Calculated properties

According to r2SCAN+U, Co1 Fe1 Li2 O4 [Imma] has a V/N of 9 Å³/atom.

According to DFT-r2SCAN, Hf1 In1 Ir1 Mg1 [P4mm] has a V/N of 19 Å³/atom.

According to HSEsol, delafossite cuprous ferrite has a V/N of 11 Å³/atom. When it is measured, the volume is 11.41 Å³/atom (diffraction).

At the DFT-r2SCAN level, Ru3 Ti1 V2 [P4/mmm] shows a V/N of 14 Å³/atom.

According to r2SCAN+rVV10, TbBr (terbium monobromide) [R-3m] has a V/N of 30 Å³/atom.

At the r2SCAN+rVV10 level, La7ReCl12 [R-3] shows a V/N of 33 Å³/atom.

According to r2SCAN+U, F6 Fr1 Mn2 [Imma] has a V/N of 17 Å³/atom.

At the DFT-r2SCAN level, Ag1 F6 Fr2 Yb1 [Fm-3m] shows a V/N of 20 Å³/atom.

According to r2SCAN+rVV10, Ba8 P4 Sb1 [F-43m] has a V/N of 48 Å³/atom.

At the revTPSS level, half-Heusler TiCoSb [F-43m] shows a V/N of 16 Å³/atom.

At the DFT-r2SCAN level, Ca5Si2P [I4/mcm] shows a V/N of 26 Å³/atom.

At the DFT-r2SCAN level, Fe1 N2 Sr1 [P2_1/c] shows a V/N of 15 Å³/atom.

At the r2SCAN+rVV10 level, Ba12 N2 P5 [C2/m] shows a V/N of 37 Å³/atom.

According to r2SCAN+rVV10, Ba6AgN3 [P-1] has a V/N of 32 Å³/atom.

At the r2SCAN+rVV10 level, K2CeBiTe4 [P2/m] shows a V/N of 37 Å³/atom.

According to DFT-r2SCAN, Al1 Ge1 La2 [Amm2] has a V/N of 28 Å³/atom.